First-principles data

When In2AsSb [P3m1] (-1.5% uniaxial strain along [0001]) is calculated with PET-OMat-S (machine-learned potential), the cell volume per atom is 32.8 Å³ per atom.
We ran LAK on PbSnO2S [P4/mmm] and found that its cell volume per atom is 17.3 Å³ per atom.
We ran PBE on Ba3SrO4 [Pm-3m] and found that its cell volume per atom is 20.9 Å³ per atom.
We ran PBEsol on HfNb7N8 [P2/m] and found that its cell volume per atom is 10.6 Å³ per atom.
We ran AM05 on LaAlGa2O6 [R3] and found that its cell volume per atom is 10.8 Å³ per atom.
When Sn7Si5 [P3m1] (-2% biaxial strain parallel to (0001)) is calculated with GFN1-xTB (tight binding), the cell volume per atom is 27.9 Å³ per atom.
We ran PET-OMat-S+D3(BJ) (machine-learned potential) on demicheleite-(Br) (bismuth sulfobromide) ([010] axis strained uniaxially by +2.4%) and found that its cell volume per atom is 27.0 Å³ per atom. Experiment gives unstrained BiSBr (Pnma) a volume of 26.00 Å³/atom (diffraction).
When AgCuCo [I4mm] (at 3 GPa) is calculated with SevenNet-l3i5 (machine-learned potential), the cell volume per atom is 13.8 Å³ per atom.
When ScHfCu2 [P4/mmm] (+1% uniaxial strain along [100]) is calculated with PBEsol, the cell volume per atom is 16.5 Å³ per atom.
We ran PET-OMat-S (machine-learned potential) on Ta2NbC3 [P-3m1] and found that its cell volume per atom is 11.3 Å³ per atom.
We ran MACE-MPA-0 (machine-learned potential) on Y2Ti2O3S3 [P-4m2] (at 2.5 GPa) and found that its cell volume per atom is 17.1 Å³ per atom.
We ran WC on silver chloride (AgCl) [P6_3mc] and found that its cell volume per atom is 25.6 Å³ per atom. Experiment gives AgCl (Fm-3m) a volume of 21.33 Å³/atom (diffraction).
When Cu3TaTe3Se [R3m] is calculated with PET-OMat-S+D3(BJ) (machine-learned potential), the cell volume per atom is 23.8 Å³ per atom.
When AgCuS [Cmcm] is calculated with PBEsol+D3(BJ) (remark: doubtful: it relaxed to a cell whose proportions differ from the given one's by over 8%), the cell volume per atom is 16.3 Å³ per atom. In the lab, it shows a volume of 18.00 Å³/atom (diffraction).
When Sr2NbWO6 [P4/m] (at 12 GPa) is calculated with PET-OMAD-S (machine-learned potential), the cell volume per atom is 12.0 Å³ per atom.
When ZrNbSi2 [Pmc21] is calculated with PBEsol, the cell volume per atom is 16.2 Å³ per atom.
We ran PBEsol on Mg2TiSiO6 [R3] ([11-20] axis strained uniaxially by +2.4%) and found that its cell volume per atom is 9.4 Å³ per atom.
When Ta3NbC4 [C2/m] (+0.5% uniaxial strain along [001]) is calculated with PET-OMat-S (machine-learned potential), the cell volume per atom is 11.3 Å³ per atom.
When Ba3CaAs2O [P4/mmm] is calculated with PBEsol, the cell volume per atom is 34.3 Å³ per atom.
When Zr2SiGe [Pmmm] is calculated with r²SCAN, the cell volume per atom is 18.9 Å³ per atom.
We ran PBE+D3 on rubidium hexafluoroarsenate (RbAsF6) [R-3] ([0001] axis strained uniaxially by -0.8%) (remark: doubtful: this method may have relaxed the cell to another structure than the given one) and found that its cell volume per atom is 16.3 Å³ per atom.
When alpha-boron ([1-100] axis strained uniaxially by +0.75%) is calculated with r²SCAN, the cell volume per atom is 7.3 Å³ per atom. As measured, unstrained B (R-3m) has a volume of 7.32 Å³/atom (diffraction).
We ran PBEsol+D3(BJ) on sinoite (disilicon dinitride oxide) ([001] axis strained uniaxially by +1%) and found that its cell volume per atom is 11.7 Å³ per atom. In the lab, unstrained Si2N2O (Cmc21) shows a volume of 11.81 Å³/atom (diffraction).
We ran PBE+U on CuCoGeO4 [Imma] and found that its cell volume per atom is 10.7 Å³ per atom.